Computed values

r2SCAN+rVV10 predicts that S2Se2TaW (P3m1) ((0001) in-plane biaxial strain of +1.5%, no out-of-plane cell relaxation) has an energy relative to the unstrained cell of 7.001 meV/atom and a mean in-plane stress, positive in tension of 3.670 GPa.

DFT (PBE) predicts that copper aluminum gallium oxide (Cu2AlGaO4) (P-3m1) has an elastic constant C33 of 485.6 GPa, an elastic constant C44 of 33.84 GPa, a Poisson's ratio (Hill average) of 0.313, a longitudinal speed of sound in a polycrystal of 6.727 km/s, a transverse speed of sound in a polycrystal of 3.510 km/s and an elastic Debye temperature of 528.3 K.

PBE+D3(BJ) predicts that tungsten molybdenum rhenium selenide (W2MoReSe8) (P3m1) (biaxial ε∥ = -0.75%, (10-10) plane) has a lattice constant c of 25.19 Å, a density of 9.172 g/cm³, a mean distance to the nearest neighbour of 2.524 Å, a shortest distance from Re to its first shell of neighbours of 2.518 Å, a longest distance from Re to its first shell of neighbours of 2.528 Å and a strain normal to the (10-10) plane of 0.197 %.

GFN1-xTB (tight binding) gives ordered In0.75Ga0.25N (Cm) (biaxial ε∥ = +2.4%, (100) plane) an energy relative to the unstrained cell of 8.330 meV/atom and a mean in-plane stress, positive in tension of 3.345 GPa.

DFT (PBEsol) predicts that HfTa3Si4 (Pmm2) has a volume of 16.0 Å³ per atom.

DFT (PBE) gives W2Mo3 (C2/m) (-1% uniaxial strain along [001]) a volume of 15.8 Å³ per atom.

HSE06@PBE predicts that ordered Ge2.5Si0.5N4 (F-43m) (biaxial ε∥ = +1%, (111) plane) has a computed smallest direct gap of 2.885 eV.

GW (G₀W₀@PBE) gives InBr (Pm-3m) a computed smallest direct gap of 1.892 eV. Experimentally, InBr (Cmcm) has a smallest direct gap of 2.33 eV (2 K, polarised reflection).

MACE-MPA-0+D3(BJ) (machine-learned potential) predicts that Ge2HfO8Sn (Cmm2) ((001) in-plane biaxial strain of +2.25%, no out-of-plane cell relaxation) has an energy relative to the unstrained cell of 12.88 meV/atom and a mean in-plane stress, positive in tension of 7.828 GPa.

DFT-LDA predicts that ordered Si0.5Sn0.5 (P6_3mc) (biaxial ε∥ = -0.5%, (0001) plane) has a volume of 26.0 Å³ per atom.

DFT (PBE) predicts that fluorite-type SnO2 (Fm-3m) (on the lattice of ZrO2) has a computed smallest direct gap of 1.602 eV. Measurements on SnO2 (P42/mnm) find a band gap of 3.6 eV (n-type).

HSE06 hybrid DFT gives ordered Ge0.7Si0.3 (R3m) (under uniaxial strain of +4.5% in the [0001] direction, other dimensions fixed) (remark: doubtful: the step to a band edge, which was taken from another method's bands, may not hold here) a computed smallest direct gap of 0.610 eV.

DFT (PBEsol) gives In2AlP3 (I-4m2) a volume of 23.6 Å³ per atom.

DFT (PBE) predicts that C2GePb3 (I-4m2) (remark: without LO-TO splitting) has a top optical phonon of 447 cm⁻¹.

DFT (PBE) gives ZrTa2WC4 (Cmmm) (+1% biaxial strain in the (010) plane) a volume of 11.6 Å³ per atom.

r2SCAN+D4 predicts that InGaSSe (P-6m2) has a mean electron mass of 0.18 electron masses.